Calculated properties

KLi2As (R3m) by DFT (PBEsol) (remark: without LO-TO splitting) => maximum zone-center phonon frequency (no LO-TO splitting) 442 cm⁻¹
MgHg2Zn2O5 (#160) by SevenNet-l3i5 (machine-learned potential) => K0 102 GPa
LaY3Se8 (#8) by HSE06 hybrid DFT => mean atomic volume 27 Å^3/atom
Sn3Ge3Se2Te4 (#8), under 6 GPa by r²SCAN+rVV10 => lowest ω_opt(Γ) (< 0 if imaginary) 50.65 cm⁻¹
Cu2Co2PtNi (#123), +1% (001) biaxial strain by WC => net magnetization 0.7 μ_B/atom
4H-SiC (P63mc), +0.5% biaxial strain in the (10-10) plane by r2SCAN meta-GGA => lowest ω_opt(Γ) (< 0 if imaginary) 199.7 cm⁻¹, lattice thermal conductivity (κxx + κyy + κzz)/3 at 300 K 374.3 W/m·K, lattice contribution to the thermal conductivity normal to the c axis at 300 K 400.3 W/m·K, c-axis lattice thermal conductivity at 300 K 322.4 W/m·K, mean κ_lat of the monoisotopic crystal at T = 300 K 420.0 W/m·K [experimental value: SiC (4H, P63mc): thermal conductivity 4.8 W/(cm K) (single crystal, 5e+15 carriers per cm³, in the basal plane, 298 K, n-type, steady-state temperature difference); unstrained SiC (4H, P63mc): thermal conductivity 4.9 W/(cm K) (298 K, high purity), thermal conductivity 345 W/(m K) (single crystal, along c, 300 K, semi-insulating)]
NiPt2Cu (#47) by r2SCAN meta-GGA => electronic DOS in a window of about ±0.2 eV centered on the Fermi energy 0.756 states/eV per atom, mean carrier speed at the Fermi energy 3.864 10⁵ m/s, spin polarization ratio near the Fermi energy -54.59 %, maximum local spin moment 1.067 μB
CuSi2 (#225) by HSE06 hybrid DFT => lowest ω_opt(Γ) (< 0 if imaginary) 210.7 cm⁻¹
Te2As2S (#166), under 2 GPa by DFT-LDA => theoretical min. direct gap 0.308 eV
ZnIn2GeN4 (#121) by HSE06 hybrid DFT => theoretical electronic band gap 1.6 eV
Zr6CuP2 (#189) by r2SCAN meta-GGA => theoretical electronic band gap 0.0 eV
wurtzite ZnTe (P63mc) by DFT (PBEsol) => mean atomic volume 28 Å^3/atom [experimental value: volume 27.59 Å³/atom (diffraction)]
RbBaSbCl6 (#149) by HSE06 hybrid DFT => lowest ω_opt(Γ) (< 0 if imaginary) 14.15 cm⁻¹
Ru3WO8 (Immm) by DFT (PBEsol) (remark: doubtful: the cell and its end members may not have kept one structure) => mixing energy relative to RuO2 and WO2 in the P42/mnm structure -54.19 meV/atom
GaSbO4 (gallium antimonate) (#12), fixed ScSbO4 cell by r²SCANh+SOC => theoretical min. direct gap 2.199 eV
Tl3TeBr (#12) by DFT (PBEsol) (remark: without LO-TO splitting) => maximum zone-center phonon frequency (no LO-TO splitting) 106 cm⁻¹
ilmenite-type lithium niobate (#148) by r²SCAN+D3(BJ)-ATM => mean atomic volume 11 Å^3/atom [experimental value: volume 11.26 Å³/atom (diffraction)]
VTiSiC3 (#156), strained +1.2% in shear between [11-20] and [1-100] by r2SCAN meta-GGA => lowest ω_opt(Γ) (< 0 if imaginary) 107.3 cm⁻¹
LaIrAl3 (#107), fixed LaIrGa3 cell by DFT (PBEsol) (remark: without LO-TO splitting) => maximum zone-center phonon frequency (no LO-TO splitting) 368 cm⁻¹
RuRh2In (#225) by r2SCAN meta-GGA => ΔHf 0.0 eV per atom
PtAg (R-3m), on the lattice of PtPd by r2SCAN meta-GGA (remark: without LO-TO splitting) => maximum zone-center phonon frequency (no LO-TO splitting) 227 cm⁻¹
Rb4I3BrF4 (#38), +1.5% [001] uniaxial strain, lateral dimensions fixed by r2SCAN meta-GGA => lowest ω_opt(Γ) (< 0 if imaginary) 24.23 cm⁻¹, relative permittivity εr (electronic contribution, averaged over directions) 2.788, long-wavelength refractive index n∞ averaged over polarisation directions 1.670
Ag5Sn (#5) by PET-MAD-S 1.6 (machine-learned potential) => Voigt–Reuss–Hill shear modulus 24.92 GPa, Young's modulus (Voigt–Reuss–Hill average) 68.07 GPa, Voigt-Reuss-Hill Poisson ratio ν_VRH 0.366, polycrystalline longitudinal sound velocity 3.440 km s⁻¹, transverse sound velocity vt of the polycrystalline aggregate 1.582 km s⁻¹, θD from elastic constants 201.4 K
SrPbHg2O2S2 (#156) by rVV10 => hole effective mass (harmonic mean over directions) 0.601 m₀, Voigt–Reuss–Hill shear modulus 15.37 GPa, Young's modulus (Voigt–Reuss–Hill average) 42.50 GPa, C11 90.15 GPa, C12 49.49 GPa
AgCu2InS4 (#121) by DFT (PBEsol) => lowest ω_opt(Γ) (< 0 if imaginary) 65.31 cm⁻¹, ρab (phonon-limited, 300 K) 39.71 uOhm cm, ρc (phonon-limited, 300 K) 32.15 uOhm cm, λ 0.389, electronic mean free path ℓ at 300 K 4.969 nm
Ag4Br3I (#121) by DFT-LDA => conduction-band effective mass 0.15 m₀
Pb3CdTe4 (#12) by r2SCAN meta-GGA => conduction-band effective mass 0.17 m₀
Ca3Sc2O7 (#139) by r2SCAN meta-GGA => lowest ω_opt(Γ) (< 0 if imaginary) -125.6 cm⁻¹
CsRb2NbSe3Te (#8) by HSE06 hybrid DFT => lattice parameter a 9.128 Å, lattice constant b 10.86 Å, lattice constant c 7.810 Å, mass density 3.872 g/cm³, nearest-neighbor distance averaged over all atoms 2.831 Å, ∠(a, c) of the conventional cell 122.5 °
CaLaCu2As2 (#164), fixed CaLaPd2As2 cell by HSE06 hybrid DFT => electronic DOS in a window of about ±0.2 eV centered on the Fermi energy 0.270 states/eV per atom
CuAl2AsS2 (I-4m2) by DFT (PBEsol) => mean atomic volume 20 Å^3/atom
Rh2Co4AlGa5 (#139) by r2SCAN meta-GGA => mean atomic volume 12 Å^3/atom